Simulation summary

W2MoO9 (Cmmm), +2% biaxial strain in the (001) plane
functional: PBE
average in-plane stress (tensile positive): 8.075 GPa

cubic MgCdIn4O8 (#216), under uniaxial strain of -3% in the [110] direction
functional: HSE06@PBE
theoretical energy gap: 2.88 eV

monoclinic GaInN2 (#8)
functional: PBE
V/N: 13.7 Å^3/atom

zinc-blende GaN (F-43m), +3% biaxial strain in the (110) plane
functional: r2SCAN+D4
V/N: 11.8 Å^3/atom
experiment: unstrained GaN (P63mc): volume 11.52 Å³/atom (diffraction)

hexagonal K5NaSe3 (#189), at 3 GPa
functional: HSE06@PBE
theoretical energy gap: 1.99 eV

trigonal TaNbCN (#156), (10-10) in-plane biaxial strain of -3.6%
functional: PBEsol
theoretical energy gap: 0.00 eV

CuPt-ordered InGaP2, at 4.5 GPa
functional: mBJ
theoretical direct gap E_g,dir: 1.926 eV
experiment: InGaP2 (CuPt-ordered, R3m) at ambient pressure: band gap 1.8 eV (298 K, approximate, spontaneously ordered sample)

hexagonal LaFe3Sn2 (#191)
functional: WC
V/N: 18.8 Å^3/atom

monoclinic HfZrRe2Si2 (#6)
functional: PW91
remark: doubtful: it includes the strain energy of another functional's geometry
total energy with respect to the Amm2-ordered phase: -0.236 meV per atom

zincblende AlP (#216)
functional: PBEsol
remark: without LO-TO splitting
highest phonon wavenumber at q = 0 (without LO–TO splitting): 434 1/cm
experiment: zone-centre TO phonon 54.5 meV (zincblende)

rhombohedral K4HgP2 (#166)
functional: LDA
theoretical direct gap E_g,dir: 1.151 eV

tetragonal CuYS2 (#122)
functional: PET-MAD-S 1.6 (machine-learned potential)
Voigt–Reuss–Hill shear modulus: 7.97 GPa
Young's modulus E in the Hill approximation: 22.99 GPa
C11: 69.46 GPa
C12: 62.94 GPa
C13: 63.04 GPa
C33: 95.05 GPa

tetragonal Cs2PbSnI6 (#83), (001) in-plane biaxial strain of -1.2%
functional: PBE
orientationally averaged effective hole mass (harmonic average): 0.112 m_e

tetragonal MnFe2Al (#139), (100) in-plane biaxial strain of -1%
functional: PET-OMat-S (machine-learned potential)
V/N: 11.3 Å^3/atom

hcp Ru (#194)
functional: r2SCAN
wavenumber of the lowest-lying optical phonon at the Brillouin zone centre (negative if imaginary): 192.1 1/cm

orthorhombic Ga3PSb2 (#21)
functional: LDA
formation energy: -0.19 eV per atom